As1 Nb3 P2 in Cm, Cm order with 50% unlike pairs by GGA-PBE -> relative energy vs. the Cm ordering with 25% heteroatomic pairs 3.413 meV atom⁻¹
wurtzite AlP by PW91 -> isotropic shear modulus μ (Hill approximation) 45.19 GPa, aggregate Young's modulus Y (VRH) 114.2 GPa, elastic stiffness coefficient c11 146.1 GPa, elastic stiffness coefficient c12 53.97 GPa, elastic stiffness coefficient c13 38.76 GPa
Br1 F1 Na1 in I4/mmm, at 3 GPa by PET-MAD-S 1.6 (machine-learned potential) -> average volume per atom 17.7 Å3/atom
CrVO4-type FeVO4, +2.25% shear strain between [001] and [010] by r2SCAN meta-GGA (remark: not the ground state) -> largest single-site spin moment (m_max) 4.128 μ_B, elastic strain energy 1.291 meV atom⁻¹, τ 1.558 GPa [measured: unstrained FeVO4 (P-1): ordered moment = 4.51 μB (for Fe, the largest of three sites, along the ellipse's major axis, at 2 K, by neutron diffraction)]
Cd1 Se1 Sn1 Te1 in R3m by DFT-LDA -> calculated E_g 0.00 eV
dyscrasite (Ag3Sb) in Pmm2 by PET-MAD-S 1.6 (machine-learned potential) (remark: without LO-TO splitting) -> highest Γ-point phonon frequency 140 cm⁻¹
Ge1 O4 Zr1 in Cmmm by GGA-PBEsol -> lowest zone-center optical phonon frequency (negative if imaginary) 122.7 cm⁻¹, average ε_∞ 4.934, long-wavelength refractive index n_∞ averaged over polarisation directions 2.221
lanthanum lutetium aluminum oxide (La2LuAlO6) in R-3 by SevenNet-0+D3(BJ) (machine-learned potential) -> isotropic shear modulus μ (Hill approximation) 56.07 GPa, aggregate Young's modulus Y (VRH) 150.7 GPa, elastic stiffness coefficient c11 268.7 GPa, elastic stiffness coefficient c12 132.1 GPa, elastic stiffness coefficient c13 98.77 GPa, elastic stiffness coefficient c33 254.2 GPa
Ti-Mo-Co compound TiMoCo4 in P-6m2 by SevenNet-l3i5 (machine-learned potential) (remark: without LO-TO splitting) -> highest Γ-point phonon frequency 389 cm⁻¹
calcium aluminum hafnium oxide (CaAl2HfO6) in Imm2, +2.4% uniaxial strain along [100], other dimensions held by DFT-LDA -> hole effective mass (harmonic mean over directions) 1.232 mₑ
aluminum gallium nitride (AlGa2N3) in Cmc2_1, +3.6% uniaxial strain along [010], other dimensions held by GGA-PBEsol -> static k value 10.3
magnesium vanadium oxide (MgV2O6) in C2/m, at 8 GPa by vdW-DF -> average volume per atom 10.9 Å3/atom [measured: MgV2O6 (C2/m) at ambient pressure: volume = 11.28 Å³/atom (diffraction)]
osmium ruthenium arsenide (OsRuAs4) in P2/m, +1.5% uniaxial strain along [001] by HSE06 hybrid DFT (remark: doubtful: the step to a band edge, which was taken from another method's bands, may not hold here) -> calculated lowest direct band-gap energy E_dir 1.574 eV
K-Ni-In compound KNi2In9 in P6/mmm, -1% biaxial strain in the (11-20) plane by GGA-PBEsol -> a 8.651 angstrom, c 4.262 angstrom, density ρ 7.088 g/cm^3, ⟨d_NN⟩ 2.779 angstrom, d_min(K–first shell) 3.754 angstrom, d_max from K to its first coordination shell 4.385 angstrom [measured: unstrained KNi2In9 (P6/mmm): a = 8.791, c = 4.238 Å (293 K, diffraction)]
B6As in R-3m by GGA-PBEsol -> density ρ 3.610 g/cm^3, ⟨d_NN⟩ 1.782 angstrom, a 6.131 angstrom, c 11.85 angstrom, average nearest-neighbor distance at the 3-coordinate As site 1.996 angstrom [measured: density = 3.58 g/cm³ (rhombohedral), a = 6.142, c = 11.892 Å (rhombohedral, hexagonal axes)]
Mg-Ag-Au compound Mg4Ag3Au in Im-3m, -2.25% biaxial strain in the (001) plane by vdW-DF -> density of states within about 0.2 eV of the Fermi energy 0.277 states/eV per atom
InGa2AlO6 in R3, R3 order with 100% unlike pairs by PBE0@PBE -> calculated E_g 5.04 eV
Cl1 H2 Na2 Sb1 in Pm by PW91 (remark: doubtful: it includes the strain energy of another functional's geometry) -> E_form -0.54 eV/atom
niobium molybdenum sulfide (NbMoS4) in P-6m2, -0.75% uniaxial strain along [11-20] by PBE+D3(BJ) -> average volume per atom 17.8 Å3/atom
Rb-Au compound RbAu in Pm-3m by DFT-LDA -> isotropic shear modulus μ (Hill approximation) 9.71 GPa, aggregate Young's modulus Y (VRH) 25.59 GPa, elastic stiffness coefficient c11 29.15 GPa, elastic stiffness coefficient c12 20.52 GPa, elastic stiffness coefficient c44 16.57 GPa, Poisson's ratio (Voigt–Reuss–Hill average) 0.318
alpha-PbO2-type GeO2 by GGA-PBE -> calculated E_g 1.90 eV [measured: GeO2 (rutile, P42/mnm): band gap = 4.68 eV (10 K, optical absorption)]
Cs2InAlH6 in Fm-3m by SevenNet-l3i5 (machine-learned potential) -> E_form -0.08 eV/atom
GeSiCSn in Pmm2 by LAK -> density of states within about 0.2 eV of the Fermi energy 0.260 states/eV per atom, average Fermi velocity 8.569 10⁵ m/s
NiIn2O4 in I4/mmm by PET-OMat-S (machine-learned potential) (remark: without LO-TO splitting) -> highest Γ-point phonon frequency 724 cm⁻¹
gold nickel palladium antimonide (AuNiPdSb) in P3m1 by DFT-LDA -> calculated E_g 0.00 eV
GaInSb2 in P3m1 by GGA-PBE -> K_0 40 GPa
Ge6 Pb1 Si5 in P3m1 by SCAN (remark: doubtful: it includes the strain energy of another functional's geometry) -> E_form 0.13 eV/atom
Ga-Al-Bi compound GaAlBi2 in P3m1 by r2SCAN meta-GGA -> K_0 44 GPa
Pb2 S1 Se1, freestanding sheet by HSE06 hybrid DFT (remark: doubtful) -> valence band maximum below the vacuum level 4.63 eV
Al2 Ge1 O6 Sn1 in R3, +2.4% biaxial strain in the (0001) plane by GGA-PBEsol (remark: doubtful) -> hole effective mass (harmonic mean over directions) 1.624 mₑ
ScSbSeTe2 in P21/m, -4.5% biaxial strain in the (001) plane, other dimensions held by HSE06 hybrid DFT -> calculated lowest direct band-gap energy E_dir 1.266 eV
potassium thallium chloride (KTlCl2) in P-3m1, on the lattice of KTlBr2 by GGA-PBEsol -> K_0 10 GPa